First-principles data

GGA-PBEsol predicts that hexagonal WSiC2 (space group P6_3mc) (-1% biaxial strain in the (11-20) plane) has a perpendicular strain ε⊥ along the (11-20) normal of 0.730 %.
Experiment gives CsPbCl3 (Pm-3m) a volume of 35.22 Å³/atom (diffraction). GGA-PBEsol gives cubic perovskite caesium lead chloride a volume of 35.5 Å3/atom.
rev-vdW-DF2 gives PtCoSTe (space group R3m) an enthalpy of formation of -0.11 eV/atom.
In the lab, SnCsIBr2 (phase not stated) shows an optical gap of 1.65 eV (Tauc plot). B3LYP gives SnCsIBr2 perovskite (space group P4/mmm) a calculated electronic band gap of 1.51 eV.
SevenNet-l3i5 (machine-learned potential) gives monoclinic NbSbO5 (space group Cc) a volume of 12.3 Å3/atom.
Experiment gives unstrained ZnSe0.5Te0.5 (alloy, F-43m) a band gap of 2.3 eV. HSE06@PBE gives tetragonal Zn2SeTe (space group P-4m2) (-1% uniaxial strain along [110]) a calculated smallest direct gap of 1.671 eV.
GGA-PBE predicts that Zr3V2Si3 (space group Cmcm) has a volume of 17.0 Å3/atom.
LDA gives K4CdP2 (space group R-3m) (+3% uniaxial strain along [0001], other dimensions held) (remark: doubtful) an orientationally averaged electronic relative permittivity εr,∞ of 5.104 and a long-wavelength refractive index n∞ averaged over polarisation directions of 2.259.
GGA-PBEsol gives MgLaYO4 (space group I4mm) a volume of 12.6 Å3/atom.
GGA-PBE predicts that Cu2InScO4 (space group P-3m1) has an electron effective mass m* of 0.48 m0.
Experiment gives CsGeI3 (R3m) a band gap of 1.6 eV. PBE+D3 gives rhombohedral perovskite cesium triiodogermanate a calculated smallest direct gap of 0.835 eV.
Experiment gives unstrained Cd (hcp, P63/mmc) a density of 8.6 g/cm³ (298 K). Experiment gives unstrained Cd (hexagonal, P63/mmc) a = 2.98, c = 5.62 Å. GGA-PBE predicts that hcp Cd (space group P63/mmc) (-1% biaxial strain in the (0001) plane) has a length of lattice vector a of 3.005 Å, a c-axis lattice parameter of 5.721 Å, a crystal density of 8.345 g/cc, a mean NN distance of 3.005 Å, a smallest first-neighbour distance of cadmium of 3.005 Å and a longest Cd–neighbour distance in the first coordination sphere of 3.345 Å.
GGA-PBEsol predicts that tetragonal NiRu5Ti4 (space group P4/mmm) (-1.5% biaxial strain in the (110) plane, other dimensions held) has a magnetic moment per atom of 0.12 μB/atom.
GGA-PBE gives tetragonal PbCdSe2 (space group P4mm) (at 2 GPa) a D(E) averaged from about 0.2 eV below to about 0.2 eV above EF of 0.179 states/eV per atom and an average electron speed at the Fermi level of 4.821 10⁵ m/s.
MACE-MPA-0 (machine-learned potential) gives GdCuInO4 (space group I4mm) (at 6 GPa) a volume of 12.0 Å3/atom.
GGA-PBE predicts that tetragonal Al2AsP (space group P-4m2) (-0.5% uniaxial strain along [110]) has a strain energy Es of 0.146 meV atom⁻¹ and an axial stress under uniaxial loading (tensile positive) of -0.392 GPa.
MACE-MPA-0 (machine-learned potential) predicts that cubic TlLi3Te3 (space group Pm-3m) (-0.5% biaxial strain in the (111) plane) has a strain energy Es of 0.172 meV atom⁻¹ and a half-trace of the in-plane stress tensor (compression negative) of -0.173 GPa.
PBE0 gives monoclinic BiCu2SbS4 (space group P2_1/m) a calculated smallest direct gap of 2.222 eV.
r²SCAN gives tetragonal Co6TiMgC2 (space group P4/mmm) (+2% uniaxial strain along [100]) a strain energy Es of 4.499 meV atom⁻¹ and an axial stress under uniaxial loading (tensile positive) of 6.819 GPa.
SevenNet-l3i5 (machine-learned potential) predicts that tetragonal TiZr3O8 (space group I-42m) (-2% biaxial strain in the (110) plane) has a strain energy Es of 2.768 meV atom⁻¹ and a half-trace of the in-plane stress tensor (compression negative) of -2.443 GPa.
HSEsol gives La2FeSnS6 (space group Fm-3m) a magnetic moment per atom of 0.42 μB/atom.
MS2 gives trigonal H2Sb2TiO6 (space group P-3m1) a calculated electronic band gap of 2.67 eV.
r2SCAN+D3(BJ) predicts that monoclinic AlB4N3P2 (space group Cm) has a length of lattice vector a of 7.797 Å, a b of 6.879 Å, a c-axis lattice parameter of 4.944 Å, a crystal density of 2.296 g/cc, a mean NN distance of 1.568 Å and a conventional unit-cell parameter β of 108.2 °.
GGA-PBE predicts that Co2NiAg2CuAl6 (space group Pmm2) has a D(E) averaged from about 0.4 eV below to about 0.4 eV above EF of 0.354 states/eV per atom, a spin polarization near EF of -4.86 % and a maximum atom-resolved spin moment of 0.532 μB.